{"formula": "Ruddlesden–Popper Sr3Ti2O7", "sg": "I4/mmm", "xc": "HSE06", "volume per atom [Å³/atom]": 12.8, "lab value": "volume 12.92 Å³/atom (diffraction)"}
{"formula": "Zn₂TaN₃", "sg": "Cmc2₁, No. 36", "xc": "r2SCAN", "volume per atom [Å³/atom]": 12.6}
{"formula": "ThRu", "sg": "Cmcm", "xc": "r2SCAN", "volume per atom [Å³/atom]": 22.3}
{"formula": "Mo₃Si₅B", "sg": "Cmcm, No. 63", "xc": "r2SCAN", "volume per atom [Å³/atom]": 12.5}
{"formula": "magnesium selenide", "sg": "Cmcm, No. 63", "xc": "r2SCAN", "volume per atom [Å³/atom]": 21.5}
{"formula": "BaPtAl₄Si₂", "sg": "P4/mmm, No. 123", "xc": "r2SCAN", "volume per atom [Å³/atom]": 19.3}
{"formula": "HfZr₂N₂S", "sg": "P6₃/mmc, No. 194", "xc": "r2SCAN", "volume per atom [Å³/atom]": 13.7}
{"formula": "CsY₃Sb₂Te₂", "sg": "R-3m, No. 166", "xc": "r2SCAN+rVV10", "volume per atom [Å³/atom]": 34.0}
{"formula": "Na₃ScGe₂Se₆", "sg": "P312, No. 149", "xc": "r2SCAN+rVV10", "volume per atom [Å³/atom]": 24.8}
{"formula": "Sr₄GeSi", "sg": "R-3m, No. 166", "xc": "LAK", "volume per atom [Å³/atom]": 37.8}
{"formula": "CaMgSe2", "sg": "P4/mmm", "xc": "r2SCAN+rVV10", "volume per atom [Å³/atom]": 23.3}
{"formula": "Na₂Nb₃O₆", "sg": "P6₃/mcm, No. 193", "xc": "SCAN", "volume per atom [Å³/atom]": 11.8}
{"formula": "AgGaCl4", "sg": "P-42c", "xc": "r2SCAN+rVV10", "volume per atom [Å³/atom]": 27.6}
{"formula": "AgMgBeAlTe₄", "sg": "Pc, No. 7", "xc": "r2SCAN+rVV10", "volume per atom [Å³/atom]": 28.8}
{"formula": "AuVO3", "sg": "Imma", "xc": "r2SCAN", "volume per atom [Å³/atom]": 16.8}
{"formula": "Y₆WO₁₂", "sg": "R-3, No. 148", "xc": "r2SCAN", "volume per atom [Å³/atom]": 13.5, "lab value": "volume 13.48 Å³/atom (diffraction)"}